DFT results

Within MS0, Zr4Si2CN (space group P-3m1) (-1.5% biaxial strain in the (0001) plane) is found to have a volume per atom of 15.5 Å^3/atom.
Within HSE06, Li2InAlS2Se2 (space group P1) is found to have a volume per atom of 22.9 Å^3/atom.
Within HSE06, MgPb3Sn2S6 (space group C2/m) (at a pressure of 4 GPa) is found to have a volume per atom of 23.0 Å^3/atom.
ScY2N3 (space group Immm) was studied in r2SCAN, where its volume per atom equals 13.6 Å^3/atom.
Pb2CdSnTe4 (space group P4mm) was studied in optB88-vdW, where its volume per atom equals 34.3 Å^3/atom.
TaV2MoO6 (space group R3) (at 7.5 GPa) was studied in MS1 (remark: doubtful), where its volume per atom equals 10.7 Å^3/atom.
Within LAK, CaCuTeF (space group P4/nmm) ((001) plane strained biaxially by -0.75%) is found to have a volume per atom of 19.4 Å^3/atom.
BeCdSi2As4 (space group I-4) was studied in PET-OMAD-S (machine-learned potential), where its volume per atom equals 21.2 Å^3/atom.
In6P3AsSb2 (space group P3m1) ([1-100] axis strained uniaxially by -0.5%) was studied in HISS, where its volume per atom equals 28.4 Å^3/atom.
Within r²SCAN+rVV10, ZrW2S5Se (space group Cm) (at a pressure of 1.5 GPa) is found to have a volume per atom of 19.5 Å^3/atom.
Within LDA, SrRh4P3 (space group P4/mmm) is found to have a volume per atom of 15.9 Å^3/atom.
Ga3AlAs2Bi2 (space group Pmm2) was studied in PBEsol, where its volume per atom equals 27.0 Å^3/atom.
Within LDA, L12 PtPd3 is found to have a volume per atom of 14.3 Å^3/atom.
Ac4N2S3 (space group C2/m) was studied in HSE06, where its volume per atom equals 28.0 Å^3/atom.
Within WC, cubic BaFeO3 is found to have a volume per atom of 11.9 Å^3/atom. As measured, BaFeO3 (R3m) has a volume of 13.08 Å³/atom (293 K, diffraction).
Within rigid-ion Morse (force field), BaSr2NiO4 (space group C2/c) (at a pressure of 7.5 GPa) is found to have a volume per atom of 15.6 Å^3/atom.